Calculated properties

RhNbO4, (001) film, about 13 Å thick (on the ordered crystal's own axes), with Se for the outermost O; r2SCAN; calculated smallest direct gap: 0.466 eV
Pb3Sn2SeTe4(100) surface (space group I4/mmm), 8.9 Å slab; BEEF-vdW; calculated smallest direct gap: 0.582 eV
Li9BiSb2 (space group Immm); evGW0@r²SCAN; calculated smallest direct gap: 1.369 eV
MgS2 (space group Pa-3); HSE06; calculated smallest direct gap: 3.902 eV
CaSiN2 (calcium silicon nitride) (space group I-42d), (110) surface, 3.7 Å slab; HSEsol; calculated smallest direct gap: 3.291 eV [experiment: bulk CaSiN2 (Pbca): optical gap 4.5 eV (at an unstated temperature, by diffuse reflectance)]
Cu2HgGeS3Te (space group Cm), (010) surface, 11.9 Å film; rev-vdW-DF2; calculated smallest direct gap: 0.606 eV
Ca3HfZr2N6(100) surface (space group C2/m), 21.1 Å slab; HSE06; calculated smallest direct gap: 1.444 eV
Sc2Te3 (scandium sesquitelluride) (space group C2/c), (010) surface, 12.2 Å slab; HSE06; calculated smallest direct gap: 1.512 eV